Computed values

Within r²SCAN, Zn4Mn2As2Te3 in I-4m2, no. 119 is found to have a largest site-resolved magnetic moment of 4.03 Bohr magnetons, a magnetization of 0.00 T and an E(lowest non-FM order) − E(FM) of -415 meV per magnetic atom.
Within r²SCAN+U, Co3(BO3)2 in Pnnm is found to have a V/N of 9.5 A^3/atom. As measured, it has a volume of 9.49 Å³/atom (diffraction).
Within GGA-PBE, rubidium hafnium selenide (Rb2HfSe3) in Cmcm, no. 63 (non-spin-polarized) is found to have a heat of formation of -1.36 eV/atom.
Within r²SCAN, intermetallic Ni3CuAl2 in P-3m1, no. 164 is found to have a heat of formation of -0.47 eV/atom.
calcium gadolinium gold germanide (CaGdAu2Ge2) in P3m1, no. 156 was studied in r²SCAN, where its V/N equals 21.7 A^3/atom.
caesium permanganate in Pnma, no. 62 was studied in r²SCAN, where its V/N equals 19.1 A^3/atom. Experimentally, CsMnO4 (Pnma) has a volume of 19.32 Å³/atom (diffraction).
Within r²SCAN, barium platinum germanide (BaPt4Ge4) in P42/nmc, no. 137 (non-spin-polarized) is found to have a heat of formation of -0.61 eV/atom.
yttrium cobalt silicide (YCoSi) in P4/nmm, no. 129 was studied in r²SCAN, where its calculated density equals 5.62 g/cm^3 and its N(EF) equals 0.46 per eV per atom.
Within GGA-PBE, nickel manganese chloride (NiMn2Cl6) in P-1, no. 2 is found to have a heat of formation of -0.92 eV/atom.
Within r²SCAN+U, Sr3CoO5 in P-3 is found to have a V/N of 15.6 A^3/atom.
Ta2NiP in Pmn21 was studied in r²SCAN, where its total magnetic moment per atom equals 0.00 μ_B/atom.
Within r²SCAN, MnTlSb in P4/nmm is found to have a calculated density of 7.48 g/cm^3, an E_compound − E_competing phases of 10 meV/atom, a cohesive energy (E_coh) of 2.77 eV/atom and a N(EF) of 0.08 per eV per atom.